Calculated properties

TaVMn (space group Cmcm) by r2SCAN -> volume per atom 13.8 Å³/atom
(Ta0.75Ti0.25)2GaC (space group P6_3/mmc, hexagonal), random substitutional alloy by r2SCAN -> volume per atom 14.0 Å³/atom
CaGeO3 perovskite (space group Pnma, orthorhombic) by r2SCAN -> volume per atom 10.4 Å³/atom; vs expt.: volume = 10.32 Å³/atom (diffraction)
CaV0.875Zr0.125O3 (space group Pnma), random alloy by r²SCAN+U -> volume per atom 11.1 Å³/atom
SmCuP2 (space group I4/mmm) by r2SCAN -> volume per atom 17.6 Å³/atom; vs expt.: volume = 17.90 Å³/atom (diffraction)
monoclinic ordered Sc0.125Al0.875N (space group Cm, monoclinic) by r2SCAN -> volume per atom 10.9 Å³/atom
Heusler Pd2MnGe (space group Fm-3m) by r2SCAN -> volume per atom 14.8 Å³/atom
scheelite-type VLuO4 (space group I4_1/a, tetragonal) by r2SCAN -> volume per atom 11.3 Å³/atom; vs expt.: VLuO4 (I41/amd): volume = 12.80 Å³/atom (298 K, diffraction)
PbSn3Te4 (space group Pm-3m) by r²SCAN+rVV10 -> volume per atom 32.4 Å³/atom
orthorhombic Ni2LaAsN (space group Cmcm, orthorhombic) by r2SCAN -> volume per atom 14.6 Å³/atom
orthorhombic NbTl2KO4 (space group Pmn2_1, orthorhombic) by r²SCAN+rVV10 -> volume per atom 21.5 Å³/atom
Ag0.492Pt0.508 (space group Fm-3m, cubic), random substitutional alloy by r2SCAN -> volume per atom 16.1 Å³/atom